Formula, Space group, System, Functional, Remark, Result, expt.
Zr2Ti2Si3GeTe4, Fmm2, -, PET-MAD-S 1.6 (machine-learned potential), doubtful: it relaxed to a cell whose proportions differ from the given one's by over 8%, volume per atom 22.2 Å^3/atom, -
GeSiO4, Cmmm, -, HSE, -, theoretical bandgap 5.12 eV, -
Al3Mo2Cu intermetallic, P4/mmm, -, rev-vdW-DF2, -, volume per atom 15.0 Å^3/atom, -
titanium arsenide Ti5As3, P6_3/mcm, -, r²SCAN, -, mass density 6.073 g/cc; avg. NN distance rNN 2.556 Å; lattice parameter a 7.524 Å; lattice parameter c 5.177 Å; average distance from the As site to its 11 nearest neighbors 2.752 Å, -
carbon dioxide-III, Cmce, +1.5% equibiaxial strain in (010), rVV10, -, lowest optical phonon frequency at Γ (imaginary shown as negative) 49.46 cm^-1, -
vanadium tin selenide VSn3Se8, P2/m, -, r2SCAN+rVV10, -, "near-Fermi-level density of states (DOS, window half-width ≈ 0.4 eV) 0.358 states/eV per atom; spin polarization near the Fermi level 47.55 %; maximum spin magnetic moment on a single atom 1.431 μ_B", -
Hf3FeCu intermetallic, Fmmm, -, r²SCAN, doubtful, volume per atom 17.7 Å^3/atom, -
NbMo2O8, P-3m1, -, r2SCAN+rVV10, -, ΔHf -2.34 eV per atom, -
MgAg2F8, I422, -, r²SCAN, -, strong-absorption onset (α = 10 μm⁻¹) 2.184 eV; R(589 nm) 17.32 %; refractive index n (λ = 589 nm) 2.325; absorption index k at 589 nm 0.439; refractive index n (λ = 193 nm) 0.777; absorption index k at 193 nm 0.045, -
strontium calcium palladium oxide SrCaPd2O6, Amm2, "ε_[010] = -2.4%, uniaxial", LDA, doubtful, average electron effective mass 1.51 m0, -
EuPt intermetallic, Cmcm, -, GGA-PBEsol, -, mean Fermi velocity ⟨vF⟩ 0.529 10⁵ m/s; spin polarization near the Fermi level 94.55 %; maximum spin magnetic moment on a single atom 6.462 μ_B, -
InAlPSb, P21/m, -, HSE, -, volume per atom 22.7 Å^3/atom, -
YIrGe2, Cmcm, at 9 GPa, r²SCAN, -, lattice parameter a 4.020 Å; cell length b 16.77 Å; lattice parameter c 4.304 Å; mass density 9.759 g/cc; avg. NN distance rNN 2.548 Å; shortest bond length from Y to its first coordination sphere 3.075 Å, -
chalcopyrite silver indium selenide, -, -, LDA, -, C44 13.88 GPa; Poisson's ratio (Voigt–Reuss–Hill average) 0.411; longitudinal wave velocity of the polycrystalline aggregate 3.560 km/s; polycrystalline shear wave velocity 1.383 km/s; Debye temperature from elastic constants 155.5 K, "longitudinal speed of sound = 3.296 km/s (tetragonal chalcopyrite, ceramic, ultrasonic resonance interference), transverse speed of sound = 1.515 km/s (tetragonal chalcopyrite, ceramic, ultrasonic resonance interference), Debye temperature = 138 K (chalcopyrite, single crystal)"
Mo2Ru5 intermetallic, R-3m, -, PET-OMAD-S (machine-learned potential), without LO-TO splitting, highest-frequency Γ mode without LO–TO splitting 229 cm^-1, -
Nb3V, Cmcm, -3% uniaxial strain along [001], r²SCAN, -, average transverse strain 1.218 %, -